Simulation summary

Calculations on ordered Hf0.25Zr0.75WN (I4mm) with OFR2 yield a V/N of 13.3 Å^3/atom.

With GGA-PBEsol, we obtain for ZnN (F-43m) a V/N of 11.5 Å^3/atom.

Calculations on Ba4Pt4ZnCd3 (Imm2) with r²SCAN yield a Cd–neighbour distance averaged over the 3 closest atoms of 2.732 Å.

With r²SCAN, we obtain for ordered Cd0.75Hg0.25S0.75Te0.25 (Pc) a Hg–neighbour distance averaged over the 4 closest atoms of 2.636 Å and a Cd–neighbour distance averaged over the 4 closest atoms of 2.623 Å.

Calculations on LiRuF6 (R-3) with LAK yield a largest local magnetic moment (spin contribution) of 2.282 Bohr magnetons.

Calculations on La2Fe2AlSiC (Cm) with r²SCAN yield a calculated density of 5.904 g cm⁻³, an average nearest-neighbor distance of 2.205 Å, a unit-cell edge length a of 11.15 Å, a b of 4.100 Å, a c of 7.287 Å and a lattice angle β of the conventional cell of 129.6 °.

Calculations on As2OSeS (P1) with PET-MAD-S 1.6+D3(BJ) (machine-learned potential) yield a lowest ω_opt(Γ) (< 0 if imaginary) of 41.63 cm^-1.

Calculations on AgAlS2 (R3m) with HSE (remark: doubtful: it includes the strain energy of another functional's geometry) yield a heat of formation of -0.80 eV per atom.

In the lab, BaO (Fm-3m) shows a refractive index of 1.883 (extrapolated to infinite wavelength). With G0W0+BSE, we obtain for BaO (P42/mnm) a refractive index at 589 nm including excitonic effects of 1.977.

With DD-RSH-CAM, we obtain for YScIn2N4 (Pmm2) a calculated direct band gap of 2.574 eV.

As measured, ScRu (Pm-3m) has a volume of 16.43 Å³/atom (diffraction). Calculations on B2 ScRu (Pm-3m) with LDA yield a V/N of 15.4 Å^3/atom.

With MS1, we obtain for Na2SrI4 (C2/m) (remark: doubtful) an orientationally averaged effective hole mass (harmonic average) of 2.431 mₑ.